Calculated properties

We ran HSE06 hybrid DFT on orthorhombic Cd2Ga2O5 [No. 61] and found that its calculated Eg (direct) is 2.35 eV.

We ran HSE06 hybrid DFT on cubic MgZn3Te4 [No. 215] and found that its calculated Eg (direct) is 2.37 eV and its bandgap calculated with spin–orbit coupling (SOC) is 2.07 eV. Measurements on MgZn3Te4 (alloy, F-43m) find a band gap of 2.4 eV (UV-vis-NIR transmittance).